Simulation summary

compound & symmetry & system & functional & remark & result & measured \\
\hline
cubic BaFeO3 & Pm-3m & no spin & WC & doubtful: it includes the strain energy of another functional's geometry & energy relative to the ferromagnetic start 891.8 meV per Fe atom & - \\
KCuH$_{3}$ & I4/mcm & [110] axis strained uniaxially by -1.2% & PBEsol & doubtful: the cells may differ in a second way, such as a distortion that only some of them made, so their differences needn't come from the stated change; without LO-TO splitting & highest zone-center phonon frequency 1508 cm⁻¹ & - \\
zinc-blende titanium carbide & - & - & SevenNet-0 (machine-learned potential) & - & volume 13.4 Å³ per atom & TiC (Fm-3m): volume = 10.13 Å³/atom (diffraction) \\
LiScIr$_{4}$O$_{8}$ & F-43m & - & PBE & - & density 9.332 g/cm³; mean distance to the nearest neighbour 2.066 Å; lattice constant a 8.773 Å; mean distance from the Sc site to its 4 nearest neighbours 2.067 Å & - \\
ordered PbZr$_{0.5}$Ti$_{0.5}$O$_{3}$ & I4mm & (001)-plane biaxial strain: +0.75% & PBEsol0 & - & calculated band gap 3.97 eV & - \\
AuAgIn$_{8}$ & C222 & - & PBEsol & doubtful: the k-mesh, or the interpolation on it, may be too coarse & density of states within about 0.2 eV of the Fermi level 0.380 states/eV per atom & - \\
CoNi$_{3}$Si$_{4}$ & Pm & (010)-plane biaxial strain: -1.5% & PBEsol & - & density of states within about 0.2 eV of the Fermi level 0.266 states/eV per atom; energy relative to the unstrained cell 1.162 meV/atom; mean in-plane stress, positive in tension -1.107 GPa & - \\
CoPt$_{2}$NiAl$_{4}$ & I4mm & (001)-plane biaxial strain: -2% & PBEsol & - & lattice constant a 3.951 Å; lattice constant c 13.28 Å; density 9.866 g/cm³; mean distance to the nearest neighbour 2.518 Å; shortest distance from Al to its first shell of neighbours 2.497 Å; longest distance from Al to its first shell of neighbours 3.351 Å & - \\
wolframite-type ScTaO4 & P2/c & -1.5% uniaxial strain along [100] & PET-OMat-S (machine-learned potential) & - & energy relative to the unstrained cell 1.312 meV/atom; uniaxial stress, positive in tension -2.310 GPa & - \\
ordered AlSb$_{0.5}$As$_{0.5}$ & F-43m & - & PET-OMAD-S (machine-learned potential) & - & formation energy -0.24 eV per atom & - \\
Pb$_{2}$AsF & Pmn2$_{1}$ & fixed Sn$_{2}$AsF cell & LDA & - & calculated band gap 0.00 eV & - \\
TiSiO4 & F-43m & - & rigid-ion Morse (force field) & - & volume 20.0 Å³ per atom & - \\
HfZrVRe$_{3}$ & P6$_{3}$mc & biaxially strained by +3% in the (0001) plane, cell otherwise fixed & LDA & - & density of states within about 0.4 eV of the Fermi level 0.833 states/eV per atom & - \\
Ag$_{2}$Cu$_{3}$NiSn$_{2}$ & Amm2 & - & PBEsol & - & density of states within about 0.2 eV of the Fermi level 0.396 states/eV per atom & - \\
calcite-type scandium borate & - & (11-20)-plane biaxial strain: -1% & PBE & doubtful & hole mass (harmonic mean over directions) 1.587 m_e & - \\
YAlS$_{3}$ & R32 & - & HSE06@PBE & - & calculated smallest direct gap 2.942 eV & - \\
Mn3Ga2Al10 & Cm & - & PBE & - & formation energy -0.19 eV per atom & - \\
cubic BaZrO3 & Pm-3m & +1.5% biaxial strain in the (001) plane & PET-MAD-S 1.6+D3(BJ) (machine-learned potential) & - & volume 15.1 Å³ per atom & unstrained BaZrO3 (Pm-3m): volume = 14.73 Å³/atom (diffraction) \\
NiSnNb$_{2}$O$_{8}$ & C2/m & - & PET-OMat-S (machine-learned potential) & - & shear modulus (Hill average) 43.81 GPa; Young's modulus (Hill average) 109.2 GPa; Poisson's ratio (Hill average) 0.247; longitudinal speed of sound in a polycrystal 5.224 km/s; transverse speed of sound in a polycrystal 3.028 km/s; elastic Debye temperature 412.9 K & - \\
PbGe$_{3}$Se$_{4}$ & Cm & - & PBEsol & - & mean distance from the Se site to its 6 nearest neighbours 2.883 Å & - \\
BaInCrO4 & P-6 & - & PBE+U & - & volume 13.5 Å³ per atom & - \\
CuTe & - & sheet & PBEsol & - & work function 4.47 eV & - \\
Ta$_{4}$OsFe$_{2}$Ir & R-3m & - & PBEsol & - & formation energy -0.25 eV per atom & - \\
SrTiO3 & R3m & +2.25% biaxial strain in the (11-20) plane & rigid-ion Morse (force field) & doubtful & volume 12.5 Å³ per atom & unstrained SrTiO3 (Pm-3m): volume = 11.85 Å³/atom (diffraction) \\
Zr$_{3}$In$_{2}$Ga$_{3}$ & P-6m2 & - & PET-OMat-S (machine-learned potential) & without LO-TO splitting & highest zone-center phonon frequency 219 cm⁻¹ & - \\
Co4GaGe3 & R3 & +1% biaxial strain in the (11-20) plane & LDA & - & net magnetic moment 0.08 μB per atom & - \\
TaNbP2 & Imm2 & -3% biaxial strain in the (010) plane, other dimensions held & PET-MAD-S 1.6 (machine-learned potential) & - & energy relative to the unstrained cell 37.25 meV/atom; mean in-plane stress, positive in tension -13.34 GPa & - \\
Pt$_{2}$NiAg$_{2}$Cu$_{7}$ & Pmmm & (001)-plane biaxial strain: -3.6% & PBEsol & - & density of states within about 0.4 eV of the Fermi level 0.447 states/eV per atom; energy relative to the unstrained cell 20.88 meV/atom; mean in-plane stress, positive in tension -7.799 GPa & - \\
B2 MnAu & - & (111)-plane biaxial strain: -1.5% & SevenNet-l3i5 (machine-learned potential) & - & energy relative to the unstrained cell 4.249 meV/atom; mean in-plane stress, positive in tension -2.652 GPa & - \\
Ag$_{2}$LiCl$_{2}$Br & P3m1 & (0001)-plane biaxial strain: +3% & PBEsol & - & mean electron effective mass 0.29 electron masses & - \\
rutile germanium dioxide & P4$_{2}$/mnm & - & MACE-MPA-0 (machine-learned potential) & - & shear modulus (Hill average) 129.6 GPa; Young's modulus (Hill average) 320.8 GPa; elastic constant C11 275.2 GPa; elastic constant C12 139.2 GPa; elastic constant C13 146.4 GPa; elastic constant C33 474.8 GPa & shear modulus = 150.8 GPa (rutile structure, 298 K, isotropic average), Young's modulus = 378 GPa (tetragonal, isotropic average), C11 = 337.2 GPa (rutile structure, 298 K), C12 = 188.2 GPa (single crystal, ultrasonics), C13 = 187.4 GPa (rutile structure, 298 K), C33 = 599.4 GPa (rutile structure, 298 K) \\
TiSnSi2O8 & Immm & - & MACE-MPA-0 (machine-learned potential) & - & lowest optical phonon at the zone centre (negative if imaginary) 128.3 cm⁻¹ & - \\